DFT results

M-yttrium tantalate in C2/c, no. 15 by DFT (PBEsol) => formation energy -3.33 eV atom⁻¹ [observed: formation enthalpy = -2067 kJ/mol (powder, 298 K, oxide melt solution calorimetry)]
orthorhombic HfZr2MoB8 in Pmmm, no. 47 by PET-OMat-S (machine-learned potential) => formation energy -0.83 eV atom⁻¹